Simulation summary

According to r²SCAN, magnesium silicon nitride (P41212, #92) (remark: without LO-TO splitting) has a maximum zone-center phonon frequency (no LO-TO splitting) of 977 1/cm. In the lab, MgSiN2 (wurtzite-derived orthorhombic, Pna21) shows a highest zone-centre phonon of 1026 cm⁻¹ (powder, Raman). According to HSEsol, GeSi2Se6 (C2/c) (remark: without LO-TO splitting) has a maximum zone-center phonon frequency (no LO-TO splitting) of 477 1/cm. At the r2SCANh level, 2H-silicon carbide (remark: without LO-TO splitting) shows a maximum zone-center phonon frequency (no LO-TO splitting) of 858 1/cm. In experiments on SiC (3-layer polytype, F-43m), the highest zone-centre phonon is 795 cm⁻¹ (Raman). At the r²SCAN level, Na2KPO4 (Pmn21, #31) (remark: without LO-TO splitting) shows a maximum zone-center phonon frequency (no LO-TO splitting) of 1054 1/cm. At the B3LYP level, Ti15ScNaO32 (Pmm2, #25) (remark: without LO-TO splitting) shows a maximum zone-center phonon frequency (no LO-TO splitting) of 800 1/cm. According to r²SCAN, Ta3La2O8S2 (Pnnm, #58) (remark: without LO-TO splitting) has a maximum zone-center phonon frequency (no LO-TO splitting) of 932 1/cm. According to r2SCAN+U+rVV10, VTaO5 (P4/n, #85) (remark: without LO-TO splitting) has a maximum zone-center phonon frequency (no LO-TO splitting) of 987 1/cm. At the r²SCAN level, Al2Sr4NaB8O18Cl3 (P42nm, #102) (remark: without LO-TO splitting) shows a maximum zone-center phonon frequency (no LO-TO splitting) of 1477 1/cm.